Calculated properties

| compound | space group | system | functional | cell volume per atom [Å^3/atom] | experiment |
|---|---|---|---|---|---|
| MnO | Cmc2_1, no. 36 | -2% (001) biaxial strain | r2SCAN+rVV10 | 12 | unstrained MnO (Fm-3m): volume 10.97 Å³/atom (diffraction) |